Simulation summary

Within Meep, on r2SCAN with the gap of HSE06, In2 Mo3 O12 (Pbcn) is found to have a WGP extinction ratio at 193 nm of 35.5 dB and a wire-grid transmission for the passed polarisation at 193 nm of 24 %.
Within DFT (r2SCAN), ZrVN (P4/nmm) is found to have an elastic shear modulus of 145 GPa and a Young's modulus of 360 GPa.
Within r2SCAN+rVV10, zinc-blende BePo (F-43m) is found to have a volumetric mass density of 7.25 g/cm3, a ΔE vs. competing phases of -105 meV atom⁻¹ and an atomisation energy per atom of 3.28 eV atom⁻¹. Experiment gives it a density of 7.3 g/cm³ (sphalerite).
Within hybrid DFT (HSE06), Ag2 Mg1 Si1 Te4 (I-4) is found to have a calculated Eg^dir of 1.78 eV and a calculated band gap in the presence of spin-orbit coupling of 1.56 eV.
chalcopyrite MgSiAs2 was studied in evGW0, where its calculated band-gap energy equals 2.14 eV. Experimentally, MgSiAs2 (I-42d) has a band gap of 1.83 eV.
Ge2SiAs3 (C2/m) was studied in r2SCAN+rVV10, where its bulk modulus equals 33 GPa.
hexagonal HfB2 was studied in isotropic Eliashberg theory in r2SCAN, where its superconducting critical temperature Tc (isotropic Migdal–Eliashberg, r2SCAN) equals 0.0 K.
Within hybrid DFT (HSE06), Ag1 Al1 Hg2 S4 (I-42m) is found to have a κph at 300 K along the most thermally conductive direction, from the BTE at the HSE06 level of 0.90 W m-1 K-1.
Mg3 O6 W1 (R-3) was studied in BSE on r2SCAN, where its O K-edge XLD equals 0.49 Mb and its BSE core-exciton binding energy of the first O K-edge peak equals 2.4 eV.
Bi4Se3S3 (Pmc21) was studied in perturbation theory (r2SCAN), where its electronic relative permittivity εel provided to AMSET equals 13.6.
Within the Boltzmann equation for a metal (r2SCAN, scaled by Ziman's formula, with PBEsol's spin-orbit correction), As2 Te1 Y3 (P-3m1) is found to have a phonon-limited electrical resistivity at 77 K from the Ziman formula of 2.97 uOhm cm.
Ge7 Ho1 Rh3(0001) surface (R-3c) was studied in r2SCAN+rVV10, where its E_vac − EF equals 4.32 eV.
Within time-dependent r2SCAN, Eu2RhH6 (Fm-3m) is found to have a position of the main maximum of −Im(1/ε) in TD-DFT of 31.4 eV.
Within DFT (r2SCAN), 10H-ZnS is found to have a maximum directional lattice thermal conductivity at 300 K from the Boltzmann transport equation with r2SCAN of 30.48 W m-1 K-1.
hexagonal MnNiGe was studied in DFT (r2SCAN), where its magnetization M equals 0.00 μB per atom.
Au1 Hf1 Ni1 (I4mm) was studied in DFT (r2SCAN), where its RMS Fermi velocity vF,rms equals 5.91 10⁵ m/s, its intraband plasma frequency for a-axis polarisation equals 4.73 eV, its plasma frequency along the b axis equals 4.73 eV and its unscreened plasma frequency along c equals 3.65 eV.